Within r2SCAN, Al3 Cu1 La1 in I4mm, tetragonal is found to have a calculated band gap of 0.00 eV.
Be2 Cu1 Ni1 in Fm$\bar{3}$m, cubic was studied in PBE, where its calculated band gap equals 0.00 eV.
Within HSE06, F6 Rb2 Te1 in Fm$\bar{3}$m, cubic is found to have a calculated band gap of 5.31 eV.
Within r2SCAN, Pt3Si in I4/mcm is found to have a calculated band gap of 0.00 eV.
Within r²SCANh, manganosite (MnO) is found to have a calculated band gap of 2.73 eV. Experimentally, MnO (Fm-3m) has a band gap of 4.1 eV (powder, O K-edge x-ray emission and absorption).
Within r2SCAN, Gd2RuPd in Fm-3m is found to have a calculated band gap of 0.00 eV.
Within an optimally tuned hybrid with spin-orbit coupling, (NH$_4$)$_2$Zn$_2$P$_6$O$_{18}$·8H$_2$O in P$\bar{1}$, triclinic is found to have a calculated band gap of 9.30 eV.
Within r2SCAN, Li1 Rh1 Se2 in P$\bar{3}$m1, trigonal is found to have a calculated band gap of 0.77 eV.
Within r2SCAN, SrIF in Pnma is found to have a calculated band gap of 4.85 eV.
Be1 Br3 Cu1 in P4$_2$/mnm, tetragonal was studied in HSE06, where its calculated band gap equals 4.13 eV.
Within HSE06, Be4 I1 Sb1 Te2 in I$\bar{4}$2m, tetragonal is found to have a calculated band gap of 2.22 eV.
Cu1 Sc1 Te2 in I$\bar{4}$2d, tetragonal was studied in HSE06, where its calculated band gap equals 1.83 eV.
Ge2 Pd2 Rb1 in I4/mmm, tetragonal was studied in r2SCAN, where its calculated band gap equals 0.00 eV.
Cs3 Na1 O8 W2 in P$\bar{3}$m1, trigonal was studied in DD-r²SCANH with spin-orbit coupling, where its calculated band gap equals 8.69 eV.
Within HSE06, CsAu(IO3)4 in I-4 is found to have a calculated band gap of 3.34 eV. Measurements on CsAu(IO3)4 (C2) find a band gap of 2.6 eV.
Within HSE06, S3 Sn1 Sr1 in Pnma, orthorhombic is found to have a calculated band gap of 1.60 eV.
beta-ThCl$_4$ was studied in r²SCAN+rVV10, where its calculated band gap equals 4.20 eV.
stannite CuZn2GaSe4 in I-42m was studied in r²SCAN+rVV10, where its calculated band gap equals 1.07 eV.
Within r²SCAN+rVV10, delafossite CuGaO$_2$ is found to have a calculated band gap of 1.32 eV. Measurements on it find a band gap of 2.55 eV (powder, optical absorption).
B3 Bi1 O6 in R$\bar{3}$, rhombohedral was studied in G0W0 with spin-orbit coupling, where its calculated band gap equals 6.25 eV. Experimentally, B3 Bi1 O6 (C2) has a band gap of 4.55 eV (single crystal).
Sb2 Sn1 Te4 in R$\bar{3}$m, rhombohedral was studied in vdW-DF3-opt2, where its calculated band gap equals 0.00 eV.
Within HSE06+D3, Bi1 Li1 Sr1 in Pnma, orthorhombic is found to have a calculated band gap of 0.93 eV.
As2 Hg1 O6 in P$\bar{3}$1m, trigonal (start: r²SCAN) was studied in GW (G0W0 from r²SCAN), where its calculated band gap equals 3.12 eV.
ilmenite-type KSbO$_3$ was studied in HSE06, where its calculated band gap equals 4.37 eV.